## cubic ZrTaOs₂ (211) [Fm-3m, #225]
r²SCAN results
E_surf: 2.34 J/m^2

## rhombohedral LiZr₂N₃ [R3m, #160]
r²SCAN results
mass per unit volume: 5.17 g cm⁻³
energy above the convex hull of competing phases: 55 meV per atom
cohesion energy: 6.19 eV atom⁻¹

## Na3Ta8N12 [C2/m]
r²SCAN results
theoretical band gap: 0.00 eV

## hexagonal barium aluminate (BaAl₂O₄) [P6₃/mcm, #193]
r²SCAN results
volume per atom: 14.5 Å^3/atom
lab value: BaAl2O4 (P6322): volume = 14.82 Å³/atom (diffraction)

## MnNi3N [Pm-3m]
r²SCAN results
mass per unit volume: 7.66 g cm⁻³
energy above the convex hull of competing phases: 96 meV per atom
cohesion energy: 4.54 eV atom⁻¹
DOS at the Fermi level: 0.73 per eV per atom

## Li6Cu4Zn4BeSi5S20 [I-4], Ni on Cu's site
r2SCAN, against HSE06's band edges results
donor ionization energy: 2.60 eV
acceptor level above the VBM: 2.73 eV
ionization energy of the deepest defect level, measured from the nearer band edge: 1.00 eV
acceptor-related emission peak energy: 2.33 eV
classical barrier for nonradiative carrier capture: 4.99 eV

## triclinic Ba₂Th₃O₈ (02-1) [P-1, #2]
r²SCAN results
E_surf: 0.75 J/m^2

## Han purple (BaCuSi₂O₆) [I4/mmm, #139], (001) facet
r2SCAN+U results
E_surf: 0.60 J/m^2

## tetragonal ScZr₂Pd₂ [I4/mmm, #139]
r²SCAN results
volume per atom: 19.2 Å^3/atom

## monoclinic Sc₂ZrMoN₄ [P2/c, #13]
r²SCAN results
energy above the convex hull of competing phases: 34 meV per atom
DOS at the Fermi level: 0.18 per eV per atom

## orthorhombic Nb₁₀Co₂Pt₃ [Pnnm, #58]
r²SCAN results
theoretical band gap: 0.00 eV

## monoclinic Sc₁₀RuSn₅N [Cm, #8]
r²SCAN results
remark: the magnetic order is undecided
maximum atomic magnetic moment μ_max: 0.24 μ_B
μ_0M: 0.00 T
unsigned degree of spin polarisation at E_F: 0.00 %